Calculated properties

VLiNa2O4 (I-42m) by DFT-HSE06 -> theoretical energy gap 5.43 eV
orthorhombic mercury(II) oxide by QSGW -> theoretical energy gap 3.09 eV [expt.: band gap = 1.9 eV (powder)]
ZrBaB2S6 (R-3) by DFT-HSE06 -> theoretical energy gap 2.63 eV
BiCdO2Br (Amm2) by DFT-HSE06 -> theoretical energy gap 2.98 eV [expt.: BiCdO2Br (alloy, I4/mmm): band gap = 2.76 eV (nanostructure, diffuse reflectance)]
SnCa2SrS4 (Cm) by DFT-HSE06 -> theoretical energy gap 1.08 eV
BiBa3As (Pnma) by DFT-HSE06 -> theoretical energy gap 1.15 eV
RbAlO2 (Fd-3m) by DFT-HSE06 -> theoretical energy gap 5.07 eV
cubic Laves phase Al2Lu (Fd-3m) by DFT-r2SCAN -> theoretical energy gap 0.00 eV [expt.: band gap = 0 eV (C15 (Cu2Mg type), a metal, no gap)]
Tl3SbS3 (R3m) by an optimally tuned hybrid with spin-orbit coupling -> theoretical energy gap 1.65 eV [expt.: band gap = 1.48 eV (direct)]
ordered Mg0.5Cd0.5Se (Pmc21) by DFT-HSE06 -> theoretical energy gap 2.57 eV
PdSe2Cl6 (C2/c) by DFT-HSE06 -> theoretical energy gap 2.59 eV
hafnium disulfide (P-3m1) by DFT-PBE -> theoretical energy gap 1.25 eV [expt.: band gap = 2.0 eV (1T layered)]
Mo2Nb2Sr3BaO12 (P-4) by r²SCAN+rVV10 -> theoretical energy gap 0.00 eV
Ba3Li4N (P63/m) by DFT-r2SCAN -> theoretical energy gap 0.00 eV
Ra2MgMoO6 (R-3m) by r²SCAN+rVV10 -> theoretical energy gap 2.52 eV
PdLaHTe (P3m1) by DFT-PBE -> theoretical energy gap 0.07 eV
MgGd2Si2 (P4/mbm) by DFT-r2SCAN -> theoretical energy gap 0.00 eV
NiCr3As4 (Pmma) by DFT-PBE -> theoretical energy gap 0.00 eV
HoMgCu2Al2 (C2221) by DFT-r2SCAN (remark: 4f levels left out) -> theoretical energy gap 0.00 eV
PdTiF6 (R-3) by DFT-r2SCAN -> theoretical energy gap 2.32 eV
KCaBi (Pnma) by DFT-HSE06 -> theoretical energy gap 1.51 eV
β-V2N (P-31m) by DFT-r2SCAN -> theoretical energy gap 0.00 eV
TiLa2S5 (Pba2) by DFT-r2SCAN -> theoretical energy gap 0.41 eV
PbSrTe2 (R-3m) by DFT-HSE06 -> theoretical energy gap 2.13 eV
Ti2U3Cs2O13 (R-3m) by r²SCAN+U -> theoretical energy gap 1.70 eV
Sn2CsCl5 (I4/mcm) by HSEsol -> theoretical energy gap 3.75 eV
V14Se3S25 (P3) by r²SCAN+rVV10 -> theoretical energy gap 0.20 eV
Ba3PbO5 (P4/mmm) by r²SCANh -> theoretical energy gap 2.17 eV
Al4O9B2 (P-3c1) by DD-r²SCANH -> theoretical energy gap 10.26 eV
IrMnY (Imma) by DFT-r2SCAN -> theoretical energy gap 0.00 eV
Mn2CaAs2 (P-3m1) by DFT-r2SCAN -> theoretical energy gap 0.39 eV
Sc3CoC4H (Immm) by DFT-r2SCAN -> theoretical energy gap 0.00 eV